DFT results

HSE run on K3P (potassium phosphide) (P6_3/mmc, hexagonal) finished: computed band gap = 0.8 eV
r²SCAN run on MoTa4 (C2/m, monoclinic) finished: computed band gap = 0.0 eV
BEEF-vdW run on ordered PbSbO2Br0.5Cl0.5 (Amm2, orthorhombic), uniaxially strained by +1.6% along [001], zero transverse strain finished: computed band gap = 2.1 eV
DD-r2SCANH run on ordered Hf0.5Ti0.5O3 (Pm, monoclinic) finished: computed band gap = 4.8 eV
HSE run on Nb2Ti (Cmcm, orthorhombic) finished: computed band gap = 0.0 eV
r2SCAN+SOC run on Mo3Ti5 (Cmmm, orthorhombic) finished: computed band gap = 0.0 eV; vs measured: Ti0.625Mo0.375 (alloy, bcc, Im-3m): band gap 0 eV (a metal, no gap)
GGA-PBEsol run on CdS (R3m) finished: computed band gap = 1.0 eV; vs measured: CdS (phase not stated): band gap 2.4 eV (bulk macrocrystals)
HSE12s run on Cu2AuZn5 (I4/mmm, tetragonal), with the lattice vectors of Pd5AuCu2 finished: computed band gap = 0.0 eV
HSE run on Al5C3N (P6_3mc, hexagonal), (10-10) plane strained biaxially by -3% finished: computed band gap = 1.2 eV; vs measured: unstrained Al5C3N (alloy, P63/mmc): band gap 2.2 eV
DFT-LDA run on InPdTiMg (P4mm, tetragonal), with the lattice vectors of MgTiCuIn finished: computed band gap = 0.0 eV
r²SCAN run on GaZn2LiS4 (I-42m, tetragonal), P = 10 GPa finished: computed band gap = 3.6 eV
DD-r2SCANH run on MoWSe4 (P-6m2) finished: computed band gap = 1.3 eV; vs measured: Mo0.5W0.5Se2 (monolayer, P63/mmc): optical gap 1.65 eV (monolayer, 12 K, photoluminescence)
rSCAN run on AlGa2N3 (P3m1, trigonal), P = 20 GPa finished: computed band gap = 3.6 eV; vs measured: AlGa2N3 (alloy, P63mc): band gap 4.09 eV (film, photoluminescence peak)
HSE run on AcZn2PAs3N (Cm) finished: computed band gap = 0.8 eV
DFT-LDA run on CdI2-type hafnium diselenide, -0.5% uniaxial strain parallel to [0001] finished: computed band gap = 0.4 eV; vs measured: HfSe2 (P-3m1): band gap 1.13 eV (n-type)
DD-PBE0 run on NaCl (sodium chloride) (P4_2/mnm, tetragonal) finished: computed band gap = 9.0 eV; vs measured: NaCl (phase not stated): band gap 8.5 eV (approximate, exciton absorption not clearly separated, optical absorption)
GGA-PBEsol run on SnAu2Ti (P4/mmm, tetragonal) finished: computed band gap = 0.0 eV
BEEF-vdW run on Zr2HfY3P6 (C2/m, monoclinic) finished: computed band gap = 0.0 eV
HSE run on CaBiS3 (C2/m), on the lattice of CaBiSe3 (remark: doubtful: it relaxed to a cell whose proportions differ from the given one's by over 8%) finished: computed band gap = 2.2 eV
HISS run on TiCrSi3C5 (P3m1, trigonal) finished: computed band gap = 0.9 eV
GGA-PBEsol run on MgZnSiS4 (Imma) finished: computed band gap = 0.6 eV
SCAN run on Nb3W (Pm-3n), +1.12% shear strain between [001] and [110] finished: computed band gap = 0.0 eV
HSE run on Al4BAs5 (R3m, rhombohedral) finished: computed band gap = 1.0 eV
HSE run on Ga11Al (Cm, monoclinic) finished: computed band gap = 0.0 eV
HSE run on ordered Ba0.5Sr0.5Nb2O6 (P2/m, monoclinic) finished: computed band gap = 4.1 eV; vs measured: Ba0.5Sr0.5Nb2O6 (tetragonal tungsten bronze, P4bm): band gap 3.26 eV (ceramic, spectroscopic ellipsometry)
DD-RSH-CAM run on AgScBaSe3 (Cmcm, orthorhombic), with the lattice vectors of BaYAgSe3 finished: computed band gap = 2.4 eV
vdW-DF3-opt2 run on HfZnO3 (R3c, rhombohedral) finished: computed band gap = 3.5 eV
DD-RSH-CAM run on TiSiO4 (titanium orthosilicate) (P6_3mc, hexagonal) finished: computed band gap = 9.0 eV
M05-2X run on PdRb2H6 (Fm-3m, cubic), +0.8% uniaxial strain parallel to [110] finished: computed band gap = 6.7 eV
HSE run on Co2LaB2 (Fddd, orthorhombic) finished: computed band gap = 0.0 eV; vs measured: Co2LaB2 (I4/mmm): band gap 0 eV (metallic, no gap)
HSE run on PdRbCsCl4 (Pmmm, orthorhombic) finished: computed band gap = 3.4 eV
r²SCAN run on Cu3Ti-type SnCu3 finished: computed band gap = 0.0 eV; vs measured: SnCu3 (Cmcm): band gap 0 eV (metallic, no gap)